Calculated properties

## YNbO4 (P2/c)
r²SCAN results
vt (polycrystal): 3.565 km s⁻¹
elastic Debye temperature θD: 515.3 K

## Zr2AuB2 (Cmmm)
r²SCAN results
average DOS within approximately ±0.2 eV of the Fermi level: 0.467 states/eV per atom
intraband plasma frequency ωp (isotropic average): 5.384 eV
orientation-averaged ρλ product: 10.66 10⁻¹⁶ Ω m²

## Mn2Pd2Sr2Si3Ge (C2)
r²SCAN results
remark: doubtful
Γ-point frequency of the computational cell's topmost phonon branch: 308.7 cm-1
mixing energy relative to SrPdMnGe2 and SrPdMnSi2 in the I-4m2 structure: -1.111 meV atom⁻¹

## PtTiNb2S8 (P3m1), +2.4% biaxial strain in the (0001) plane
r²SCAN+D3(BJ) results
a: 3.507 Å
lattice parameter c: 22.40 Å
ρ: 4.769 g cm⁻³
average distance from each atom to its closest neighbor: 2.455 Å
shortest Nb nearest-neighbour distance: 2.499 Å
maximum first-shell Nb–neighbour separation r_max: 2.501 Å

## Cs2SbOCl5 (I4mm)
GGA-PBEsol results
remark: doubtful
hole conductivity effective mass (directional harmonic mean): 6.870 mₑ

## InCd2SbO6 (R3)
HSE results
calculated Eg: 2.43 eV

## GaScN2 (R-3m), -2% [0001] uniaxial strain
r²SCAN+rVV10 results
strain energy: 5.667 meV atom⁻¹
uniaxial normal stress (compression negative): -8.529 GPa

## Al4Rh2Cu (Cmmm)
PET-OMat-S (machine-learned potential) results
Hill shear modulus: 62.96 GPa
Hill Young's modulus EH: 164.6 GPa
VRH Poisson's ratio: 0.307
polycrystalline longitudinal sound velocity: 6.111 km s⁻¹
vt (polycrystal): 3.226 km s⁻¹
elastic Debye temperature θD: 437.4 K

## AlTiSc2O (P4/mmm)
OFR2 results
average DOS within approximately ±0.2 eV of the Fermi level: 0.704 states/eV per atom

## CuIr3 (P4/mmm)
GGA-PBEsol results
orientation-averaged ρλ product: 6.495 10⁻¹⁶ Ω m²
bulk resistivity × MFP, basal plane: 5.929 10⁻¹⁶ Ω m²
ρ0λ along c: 8.029 10⁻¹⁶ Ω m²
VRH Poisson's ratio: 0.270
polycrystalline longitudinal sound velocity: 5.196 km s⁻¹
vt (polycrystal): 2.918 km s⁻¹

## Ba3S2Se (P-3m1)
HSE results
calculated Eg: 2.99 eV

## As2SSe2 (R-3m), under biaxial strain of -1.5% in the (0001) plane
r²SCAN+D3(BJ) results
softest optical mode frequency at q = 0 (negative if unstable): 61.45 cm-1

## BN (F-43m)
vdW-DF3-opt2 results
volume per atom: 5.9 Å^3/atom
measured: volume 5.91 Å³/atom (diffraction)

## scheelite-type BaWO4 (I41/a), at 1.5 GPa
HSE03+SOC results
calculated direct gap Eg,dir: 6.075 eV

## AlMg2B6 (R-3m)
PET-OMAD-S (machine-learned potential) results
bulk modulus B0: 157 GPa

## CdCN2 (R-3m)
r²SCAN results
orientation-averaged phonon thermal conductivity at 300 K: 7.190 W/m·K
κL perpendicular to c at 300 K: 6.278 W/m·K
c-axis phonon thermal conductivity κph at T = 300 K: 9.013 W/m·K
directionally averaged lattice thermal conductivity at 300 K without isotope scattering: 7.252 W/m·K